compound; space group; system; functional; remark; result; measured
Sr2InTaO6 (strontium indium tantalum oxide); P21/c; Pr-on-Sr substitution; r²SCAN with HSE06 band edges; -; spectral width of the emission at T = 300 K (h⁺ capture, initial q = 0) 0.68 eV; -
Nb4AlC3 (niobium aluminum carbide); P63/mmc; dilute Si solute; DFT (r2SCAN); it replaces Al; "ΔH_soln (at solute saturation) 1.26 eV; solute relaxation volume -2.5 Å³ per solute atom"; -
Ca-Ni-In compound CaNiIn4; Cmcm; (010) face, terminated by a half-occupied layer of In over In; DFT (r2SCAN); -; surface energy γ 0.82 J m⁻²; -
rhombohedral LaAlO3; R-3c; Mg on Al's site; hybrid DFT (HSE06); -; "total spin moment for q = +2 3 μ_B; total spin moment for q = +1 2 μ_B; total spin moment for q = 0 1 μ_B; total spin moment for q = -1 0 μ_B"; -
C6H15NO8; P21; (001) face, terminated by H (out of CH) over H, N, a half-occupied layer of H, a half-occupied layer of H, H, C, C (out of CH) and H2O; r²SCAN+rVV10; -; mean in-plane tensile surface stress -0.3 N/m; -
Fr2ZrW3O12 (francium zirconium tungsten oxide); C2; missing Zr atom; r²SCAN with HSE06 band edges; -; "unpaired electron number in the q = +4 state 2; unpaired electron number in the q = +3 state 3; unpaired electron number in the q = +1 state 1; unpaired electron number in the q = 0 state 2; unpaired electron number in the q = -1 state 1; unpaired electron number in the q = -2 state 0.00"; -
AgRu2P4O14; P-1; (01-1) face, terminated by O over P and O; DFT (r2SCAN); -; E_vac − EF 8.15 eV; -
Ag2NiGaF7 (silver nickel gallium fluoride); Imma; -; r²SCAN+U; -; E_f -2.15 eV/atom; -
gamma-Ti3O5; C2/c; -; DFT (r2SCAN); -; "magnetic polarization J 0.27 T; electron spin polarisation at εF 94 %"; -
Na2GeTeO6; P-31c; (10-11) face, terminated by O over Na, from the bulk band edges; DFT (r2SCAN); -; VBM depth below vacuum 7.16 eV; -
Pd2B (palladium boride); Pnnm; (010) face, terminated by Pd over B; DFT (r2SCAN); -; mean in-plane tensile surface stress 0.7 N/m; -
Ca2GeSiN4; I-4; missing N atom; r²SCAN with HSE06 band edges; further charges may be stable; "charge-state transition level (0/1−) referenced to the VBM 3.31 eV; charge-state transition level (0/1−) under the CBM 1.70 eV"; -
hausmannite (Mn3O4); -; (001) face, terminated by a half-occupied layer of Mn over Mn2O4, from the bulk band edges; hybrid DFT (HSE06); -; VBM depth below vacuum 6.07 eV; -
Cs2SnN6H12; P-3; Al-on-Sn substitution, μi fixed by the host's decomposition phases; r²SCAN+rVV10 with HSE06 band edges; -; "E_f(q = +1, EF = E_VBM) 0.18 eV; E_f(q = 0, EF = E_VBM) 1.84 eV; E_f(q = -1, EF = E_VBM) 4.23 eV"; -
MgSi2B12; Pnma; interstitial H, optimal growth conditions for forming the defect; r²SCAN with HSE06 band edges; -; "E_f(q = +1, EF = E_VBM) 0.50 eV; E_f(q = 0, EF = E_VBM) 2.53 eV; E_f(q = -1, EF = E_VBM) 4.17 eV"; -
Ga2TeSe2; I41md; Se self-interstitial; r²SCAN+rVV10 with HSE06 band edges; further charges may be stable; "unpaired electron number in the q = +1 state 1; unpaired electron number in the q = 0 state 0.00; unpaired electron number in the q = -2 state 0.00"; -
LaCrO3; R-3c; (10-14) surface, ending in O over LaCrO, from the bulk band edges; r²SCAN+U; -; VBM depth below vacuum 5.46 eV; -
LaCu7O12 (lanthanum copper oxide); Im-3; (100) face, terminated by 2 O over 2 O and 4 Cu, from the bulk band edges; hybrid DFT (HSE06); -; electron affinity χ 5.53 eV; -
B-Ta2O5; -; C-on-Ta substitution; hybrid DFT (HSE06); -; "charge-state transition level (3+/2+) referenced to the VBM 1.16 eV; charge-state transition level (3+/2+) under the CBM 3.55 eV"; -
CoSr2Si2O7; P-421m; (100) face, terminated by O over Sr; r²SCAN+U; -; surface energy γ 1.31 J m⁻²; -
Sc-Ag compound ScAg2; I4/mmm; (101) face, terminated by Ag over Ag; DFT (r2SCAN); -; E_vac − EF 3.88 eV; -
NbPtB (niobium platinum boride); Cmcm; (100) face, terminated by NbPtB over NbPtB; DFT (r2SCAN); -; E_vac − EF 4.61 eV; -
SrTiO3 (strontium titanium oxide); P4mm; (100) face, terminated by TiO2 over SrO, from the bulk band edges; DFT (r2SCAN); -; VBM depth below vacuum 6.43 eV; SrTiO3 (cubic perovskite, Pm-3m): ionisation energy 7.5 eV ((001) face, photoelectron spectroscopy)
Ruddlesden–Popper Ti2Sr3O7; I4/mmm; Ti on the Sr site, 4e site (0, 0, 0.18); DD-RSH-CAM; further charges may be stable; spectral width of the emission at T = 300 K (h⁺ capture, initial q = +1) 0.81 eV; -